With DFT-r2SCAN, we obtain for CuSO4 (space group Pnma) a spin magnetic moment μS on the copper atom of 0.71 Bohr magnetons. Experimentally, it has an ordered moment of 1 μB (for Cu, roughly, by neutron diffraction).
With SCAN, we obtain for orthorhombic calcium copper oxide (Ca₂CuO₃) (space group No. 71) a spin magnetic moment μS on the copper atom of 0.53 Bohr magnetons. In the lab, it shows an ordered moment of 0.1 μB (for Cu, approximate value).
Calculations on Tl-2212 (Cu₂CaBa₂Tl₂O₈) with RPBE yield a spin magnetic moment μS on the copper atom of 0.00 Bohr magnetons.
Calculations on monoclinic CuF₂ with RPBE yield a spin magnetic moment μS on the copper atom of 0.63 Bohr magnetons. As measured, it has an ordered moment of 0.75 μB (for Cu, at 1.9 K, by neutron diffraction, on a powder).
With vdW-DF2, we obtain for orthorhombic Cu₃YBa₂O₇ a spin magnetic moment μS on the copper atom of 0.00 Bohr magnetons.
Calculations on triclinic CuWO4 (space group P-1) with DFT-PBEsol yield a spin magnetic moment μS on the copper atom of 0.55 Bohr magnetons. Experimentally, CuWO4 (P-1) has an ordered moment of 0.67 μB (for Cu).
With r²SCAN+D4, we obtain for green phase CuHo₂BaO₅ (remark: 4f moments left out) a spin magnetic moment μS on the copper atom of 0.63 Bohr magnetons.
With HSEsol, we obtain for dolerophanite (Cu₂O₅S) a spin magnetic moment μS on the copper atom of 0.74 Bohr magnetons. Measurements on it find an ordered moment of 0.86 μB (monoclinic dolerophanite, for Cu, 1.5 K, neutron powder diffraction).